Simulation summary

compound, space group, case, experimental value, theory, volume [Å³/atom]
AgC2N3, Pnma, +1.2% biaxial strain in the (100) plane, unstrained AgC2N3 (Pnma): volume = 14.53 Å³/atom (diffraction), DFT-PBEsol, 15
HP2-silicon(IV) sulfide, "P2_1/c, no. 14", -, SiS2 (I-42d): volume = 21.34 Å³/atom (diffraction), PET-OMat-S (machine-learned potential), 24
Zr2IrCo3Si4, P-4m2, -, -, PET-OMat-S (machine-learned potential), 14
VPd, "P4/mmm, no. 123", -, -, DFT-PBEsol, 14
Mo2O2ICl7, "P1, no. 1", at 1 gigapascals, -, rev-vdW-DF2, 23
Ir8Ni, "I4/mmm, no. 139", (110) in-plane biaxial strain of +1%, -, SevenNet-l3i5 (machine-learned potential), 14
gallium orthoniobate (GaNbO4), "C2/m, no. 12", +0.75% uniaxial deformation along [100], unstrained GaNbO4 (C2): volume = 12.59 Å³/atom (diffraction), PET-OMat-S (machine-learned potential), 13
PdNiAu6, "I4/mmm, no. 139", (001) in-plane biaxial strain of -2%, -, PET-OMat-S (machine-learned potential), 17
InGa2AlSb4, "I-4, no. 82", -, -, DFT (LDA), 29
C5FeO5, "C2/c, no. 15", at 0.5 gigapascals, C5FeO5 (C2/c) at ambient pressure: volume = 16.01 Å³/atom (diffraction), PET-OMat-S+D3(BJ) (machine-learned potential), 15
MgCd2Hg2Te5, "Cm, no. 8", -, -, DFT-PBEsol, 34
Ba6Zn2HgIn3, "Immm, no. 71", -, -, DFT-HSE06, 38
BaSnCl4, "P4/mmm, no. 123", -, -, DFT-HSE06, 30
La2Ni4AlSi3, "P-4m2, no. 115", -, -, vdW-DF-cx, 16
V2MoZrN4, "P-6m2, no. 187", -, -, r²SCAN+rVV10, 10
cobaltous chloride (CoCl2), "P-3m1, no. 164", -, CoCl2 (R-3m): volume = 21.09 Å³/atom (diffraction), optB88-vdW, 20
ZrIrNiSn, "R3m, no. 160", +1.2% uniaxial deformation along [11-20], -, DFT-PBEsol, 16
Mn2Co3NiAu2N, Fmm2, -0.75% biaxial strain in the (001) plane, -, MACE-MPA-0 (machine-learned potential), 12
BaTl2Se2O8, "R-3m, no. 166", -, -, MS0, 17
TaCoIr, "Pmmm, no. 47", -, -, DFT-PBEsol, 14
Ti2Ta2W2C3, "C2/m, no. 12", -, -, MACE-MPA-0 (machine-learned potential), 13
Sr2Ag2ZrSe4S, "Cm, no. 8", -, -, MS0, 25
MgCdTe2, "Amm2, no. 38", +1% uniaxial deformation along [010], -, DFT-HSE06, 35
tantalum monophosphide (TaP), "I4_1md, no. 109", +0.8% uniaxial deformation along [110], -, DFT-r2SCAN, 16
V2WNb2, R-3m, -, -, DFT-HSE06, 15
In2Al3As3Sb2, Imm2, +1.5% biaxial strain in the (001) plane, -, DFT-r2SCAN, 28
TiGa2, "Cmmm, no. 65", +2.4% uniaxial deformation along [010], -, CHGNet 0.3.0 (machine-learned potential), 16
In5AlP2As4, P4mm, +2% uniaxial strain along [110], -, PET-OMat-S (machine-learned potential), 23
BaRh3Ni2, P6/mmm, -, -, DFT-PBEsol, 16
Zn2In2As2SeS, "Pm, no. 6", -, -, PET-OMat-S (machine-learned potential), 26
NbGe, "Immm, no. 71", -, -, DFT-r2SCAN, 18
CoAu3In4, P-3m1, -, -, DFT (LDA), 20